compound & space group & system & method & remark & calculated VBM–CBM gap [eV] & measured \\
\hline
YSc2AlN4 & P2/m & -4.5% uniaxial strain along [010], other dimensions held & DFT (PBE) & doubtful: so small a gap may close between the k-points & 0.02 & - \\
Mg2PCl & P3m1 & - & HSE06 hybrid DFT & - & 2.58 & - \\
LiSi2N3 & Cmc21, #36 & shear strain of +3.38% between the [100] and [001] directions & HSE06@PBE & - & 6.51 & unstrained LiSi2N3 (Cmc21): band gap 6.4 eV (powder) \\
HfNiSi & F-43m & at 4 GPa & GW (G₀W₀@PBE) & - & 1.31 & - \\
CoF2 & P42/mnm, #136 & shear strain of +6.75% between the [100] and [001] directions & WC & - & 0.00 & - \\
Bi2Te2S & - & sheet & PBE0@PBE & - & 2.09 & - \\
NaLiBi2Hf4O12 & Pm & - & WC & - & 3.46 & - \\
CdMgTe2 & P3m1 & -1.6% biaxial strain in the (0001) plane & GLLB-SC & - & 2.44 & - \\
MnTe & P63/mmc & +2.25% shear strain between [0001] and [1-100] & DFT (PBEsol) & - & 0.00 & unstrained MnTe (NiAs type, P63/mmc): band gap 1.3 eV (bulk crystal) \\
Fe3GaO & Pm-3m, #221 & - & WC & - & 0.00 & - \\
Tl2SnCl6 & Fm-3m & - & r2SCAN meta-GGA & - & 2.95 & - \\
CoCuAl2 & P4/mmm & - & DFT-LDA & - & 0.00 & - \\